## TaWMoP3 (R3)
r²SCAN results
remark: doubtful: it includes the strain energy of another functional's geometry
formation energy from the elements: -0.69 eV/atom

## C15 MgCu₂
r²SCAN results
formation energy from the elements: -0.13 eV/atom
observed: formation enthalpy -35 kJ/mol (by solution calorimetry in liquid aluminium)

## Mo₃Ni₂Al₄ (No. 21)
SevenNet-l3i5 (machine-learned potential) results
formation energy from the elements: -0.09 eV/atom

## IrPdGe (No. 129)
PBE results
remark: doubtful: it includes the strain energy of another functional's geometry
formation energy from the elements: -0.17 eV/atom

## Sr₂Mg₃As₂O₂ (No. 139)
MACE-MPA-0 (machine-learned potential) results
formation energy from the elements: -1.73 eV/atom

## SnGe₃S₄ (No. 6)
rSCAN results
remark: doubtful: it includes the strain energy of another functional's geometry
formation energy from the elements: -0.32 eV/atom

## CuSn4 (Ccce)
PET-MAD-S 1.6 (machine-learned potential) results
remark: doubtful: it relaxed to a cell whose proportions differ from the given one's by over 8%
formation energy from the elements: 0.11 eV/atom

## Ta₂WMoS₈ (No. 25)
LDA results
remark: doubtful: it includes the strain energy of another functional's geometry
formation energy from the elements: -1.14 eV/atom

## Li₂SnWTe₆ (No. 146)
PBEsol results
formation energy from the elements: -0.18 eV/atom

## rutile titanium(IV) oxide
r²SCAN results
remark: doubtful: it includes the strain energy of another functional's geometry
formation energy from the elements: -3.36 eV/atom
observed: formation enthalpy -943.9 kJ/mol (298 K, CODATA review of thermochemical data)

## Zn₄Te₃Se (No. 221)
PBE results
formation energy from the elements: -0.30 eV/atom

## moschelite (dimercury diiodide) (No. 139)
LDA results
remark: doubtful: it includes the strain energy of another functional's geometry
formation energy from the elements: -0.47 eV/atom
observed: formation enthalpy -0.3144 eV/atom (298 K)

## TaPbGe₂ (No. 115)
PW91 results
remark: doubtful: it includes the strain energy of another functional's geometry
formation energy from the elements: 0.66 eV/atom

## Li₂Ni₃TeO₈ (No. 166)
PBE+U results
formation energy from the elements: -1.55 eV/atom

## Co₃Cu₅ (No. 10)
SevenNet-0 (machine-learned potential) results
formation energy from the elements: 0.15 eV/atom

## Bi₂TiAlO₆ (No. 146)
PBEsol results
formation energy from the elements: -2.15 eV/atom

## Ga2AlAsSb2 (Imm2)
MS2 results
formation energy from the elements: -0.23 eV/atom

## RuCoPdSi₆ (No. 44)
LAK results
remark: doubtful: it includes the strain energy of another functional's geometry
formation energy from the elements: -0.16 eV/atom

## MgYAuPb (No. 216)
PBE results
formation energy from the elements: -0.52 eV/atom

## ReSnSe4 (P-6m2)
PBE+D3(BJ) results
formation energy from the elements: -0.06 eV/atom

## CuAlSb₂P₂ (No. 5)
PBEsol results
formation energy from the elements: -0.02 eV/atom

## AuInCl₄ (No. 12)
rVV10 results
remark: doubtful: it includes the strain energy of another functional's geometry
formation energy from the elements: -0.82 eV/atom

## LaScAl₂O₆ (No. 121)
r²SCAN results
formation energy from the elements: -3.54 eV/atom

## In2NP (R3m)
PBE results
formation energy from the elements: 0.09 eV/atom

## SnSi₂Ge₃ (No. 156)
PBE results
formation energy from the elements: 0.10 eV/atom

## In₂GaAlO₆ (No. 146)
MS2 results
remark: doubtful: it includes the strain energy of another functional's geometry
formation energy from the elements: -2.03 eV/atom

## Pt₆PbSb (No. 123)
vdW-DF2 results
remark: doubtful: it includes the strain energy of another functional's geometry
formation energy from the elements: 0.13 eV/atom

## Li₉Pb₄ (No. 194)
RPBE results
remark: doubtful: it includes the strain energy of another functional's geometry
formation energy from the elements: -0.26 eV/atom

## HfTi₃Si₄ (No. 47)
PET-MAD-S 1.6 (machine-learned potential) results
formation energy from the elements: -0.50 eV/atom

## sodium hydride (NaH) (No. 225)
PBEsol results
formation energy from the elements: -0.22 eV/atom
observed: formation enthalpy -56.3 kJ/mol, or -0.292 eV per atom (at 298 K, from a table of selected values)

## Cs₂N₂O₃S₃ (No. 6)
revPBE results
formation energy from the elements: -0.61 eV/atom

## HfZr₂N₃ (No. 63)
PBE results
remark: doubtful: it includes the strain energy of another functional's geometry
formation energy from the elements: -1.78 eV/atom